Simulation summary

Task: estimate the r2SCAN result for tetragonal Be2FeNi in #139.
Answer: formation energy from the elements -0.20 eV/atom

Task: estimate the PBE result for hexagonal Sb3SiU5 in #193.
Answer: formation energy from the elements -0.22 eV/atom

Q: What does r²SCAN+rVV10 give for triclinic CoO6SbSr2 in #2?
A: The formation energy from the elements is -2.30 eV/atom.

Q: What does r2SCAN give for trigonal O6Pa2Sr in #164?
A: The formation energy from the elements is -3.84 eV/atom.

Task: estimate the r2SCAN result for tetragonal N4Ta3Zr5 in #99.
Answer: formation energy from the elements -1.29 eV/atom

Q: What does r²SCAN+U give for monoclinic CrF7GaH in #7?
A: The formation energy from the elements is -2.69 eV/atom.

Q: What does r²SCAN+D4 give for trigonal Bi2Ge2Te5?
A: The formation energy from the elements is -0.15 eV/atom.
In the lab, Bi2Ge2Te5 (P-3m1) shows a formation enthalpy of -210 kJ/mol, or -0.2418 eV/atom (powder, 298 K, EMF of concentration cells).

Task: estimate the r²SCAN+U+rVV10 result for triclinic Cl4W in #2.
Answer: formation energy from the elements -0.97 eV/atom
Experiment gives Cl4W (C2/m) a formation enthalpy of -443.1 kJ/mol (298 K).

Task: estimate the r2SCAN result for hexagonal AsPdRh in #189.
Answer: formation energy from the elements -0.48 eV/atom

Q: What does r²SCAN+rVV10 give for triclinic Cd2Se3Tl in #1?
A: The formation energy from the elements is -0.54 eV/atom.

Q: What does r2SCAN give for rhombohedral Cr2K2O8Pb in #166?
A: The formation energy from the elements is -1.99 eV/atom.

Task: estimate the PBE result for orthorhombic BaCdS2 in #62.
Answer: formation energy from the elements -1.38 eV/atom